[HSE06@PBE] O1 Tl2, 2D sheet, +3% equibiaxial in-plane strain: electron affinity (EA) = 3.62 eV
[r2SCAN+rVV10] Bi1 Na1 O6 Ti2 [R3] (remark: doubtful: it includes the strain energy of another functional's geometry): formation enthalpy = -2.74 eV/atom
[LDA] Cl1 Mg2 N1 [R-3m], applied [11-20]–[1-100] shear of +3%: electron effective mass m* = 0.23 m_e
[PBE] NbSe2, sheet, +2% uniaxial strain along a shortest lattice vector, other dimensions held: density of states within about 0.2 eV of the Fermi energy = 0.928 states/eV per atom, E_strained − E_unstrained = 3.354 meV/atom, in-plane uniaxial stress (+ tensile, − compressive) = 1.653 N/m
[PET-OMat-S (machine-learned potential)] Fe2 Mn1 Pt9 [P4/mmm]: formation enthalpy = -0.27 eV/atom
[r2SCAN] B2 Ge1 O6 Pb1 [R-3] (remark: doubtful: it includes the strain energy of another functional's geometry): formation enthalpy = -2.15 eV/atom
[PET-MAD-S 1.6 (machine-learned potential)] rocksalt NbC [Fm-3m] (remark: without LO-TO splitting): highest Γ-point phonon frequency = 409 cm-1 [lab value: zone-centre TO phonon = 17 THz (zone-centre optical mode, TO and LO not distinguished)]
[PBE] Hf1 O8 Zr3 [I4/mmm]: atomic volume = 11.1 Å^3/atom
[SCAN] bütschliite K2CaC2O6, -1.5% (0001) biaxial strain, out-of-plane dimension fixed (remark: doubtful): hole effective mass mh* harmonically averaged over directions = 2.152 m_e
[optB86b-vdW] Ga1 Se1 Te1 Tl1 [P4mm] (remark: doubtful: it includes the strain energy of another functional's geometry): formation enthalpy = -0.12 eV/atom
[PBEsol] Hf3 Mo3 N8 Nb2 [Pm]: d_min(Hf–first shell) = 2.218 Å, longest Hf–neighbour distance in the first coordination sphere = 2.287 Å
[B3LYP] Cd1 Mg4 O5 [I-4m2], biaxial ε∥ = -1.6%, (001) plane: theoretical band gap Eg = 3.75 eV
[PET-OMAD-S+D3(BJ) (machine-learned potential)] Li4NaF5 [I4/mmm], +3.38% shear strain between [001] and [100]: E_strained − E_unstrained = 1.315 meV/atom, tangential stress = 1.451 GPa
[LDA] C1 Cs1 N1 [Amm2], cell parameters taken from CsNO (remark: without LO-TO splitting): highest Γ-point phonon frequency = 2129 cm-1
[r2SCAN] Ni6 O12 W1 [R-3]: largest local magnetic moment (spin contribution) = 1.080 μB
[PBEsol] L10 FeNi, +2% (001) biaxial strain, out-of-plane dimension fixed: mean nearest-neighbour (NN) spacing = 2.507 Å, d_min(Fe–first shell) = 2.507 Å, longest Fe–neighbour distance in the first coordination sphere = 2.516 Å
[PBEsol] Al3 Ga2 In3 P8 [Cm], biaxial ε∥ = +1.5%, (001) plane: theoretical band gap Eg = 1.31 eV
[rev-vdW-DF2] ReO3-type WO3 (remark: without LO-TO splitting): highest Γ-point phonon frequency = 582 cm-1
[LDA] Mg2PBr [R3m], on the lattice of Mg2AsBr: elastic constant C33 = 32.69 GPa, elastic constant C44 = 8.46 GPa, Hill-averaged Poisson ratio = 0.311, longitudinal wave speed cL in a polycrystal = 4.182 km s⁻¹, polycrystalline transverse sound velocity = 2.189 km s⁻¹, elastic Debye temperature θD = 240.9 K
[MACE-MPA-0 (machine-learned potential)] Co2NiCu [R3m], +2.4% biaxial strain in the (10-10) plane: E_strained − E_unstrained = 12.19 meV/atom, direction-averaged in-plane stress σip (positive for tension) = 6.925 GPa
[PBEsol] SnBiSbS4 [I-4m2]: atomic volume = 24.9 Å^3/atom
[PBE] rocksalt TaC [Fm-3m], biaxial ε∥ = -0.8%, (001) plane: atomic volume = 11.1 Å^3/atom [lab value: unstrained TaC (Fm-3m): volume = 11.04 Å³/atom (diffraction)]
[MACE-MPA-0 (machine-learned potential)] Hf1 O8 Ti1 Zr2 [I-4], +1% axial strain in the [110] direction: E_strained − E_unstrained = -0.426 meV/atom, uniaxial stress σ (positive in tension) = -1.048 GPa
[GW (G0W0@PBE)] Hf1 S2 Se2 Zr1 [P3m1]: theoretical minimum vertical band gap = 1.971 eV
[revPBE] Mo1 N2 Ru1 [P-3m1] (remark: without LO-TO splitting): highest Γ-point phonon frequency = 513 cm-1
[PBE] Mg2CdZnO4 [C2/m] (remark: doubtful: the cell isn't fully relaxed): atomic volume = 11.0 Å^3/atom
[rVV10] Nb1 S6 Sn2 [P-3m1], at 6 GPa: density of states within about 0.2 eV of the Fermi energy = 0.262 states/eV per atom
[PBEsol] La1 Na1 O6 Ti2 [Amm2], biaxial ε∥ = -2.4%, (010) plane (remark: doubtful): hole effective mass mh* harmonically averaged over directions = 1.237 m_e
[PBEsol] As1 Ga3 P2 [Cc], biaxial ε∥ = -1%, (001) plane: hole effective mass mh* harmonically averaged over directions = 0.178 m_e, E_strained − E_unstrained = 2.654 meV/atom, direction-averaged in-plane stress σip (positive for tension) = -1.917 GPa
[rigid-ion Morse (force field)] 2H-CuAlO2 [P63/mmc], biaxial ε∥ = +2%, (0001) plane: atomic volume = 10.2 Å^3/atom [lab value: unstrained CuAlO2 (P63/mmc): volume = 9.99 Å³/atom (diffraction)]
[PBEsol] Hf1 O6 Sn1 Sr2 [I4/m]: lattice parameter a = 5.703 Å, lattice parameter c = 8.232 Å, mass density = 7.051 g cm⁻³, mean nearest-neighbour (NN) spacing = 2.164 Å, d_min(Sr–first shell) = 2.598 Å, longest Sr–neighbour distance in the first coordination sphere = 2.851 Å
[LDA] Ba1 Hf1 O6 Pb1 Zr1 [Pmmm] (remark: doubtful: it includes the strain energy of another functional's geometry): formation enthalpy = -3.26 eV/atom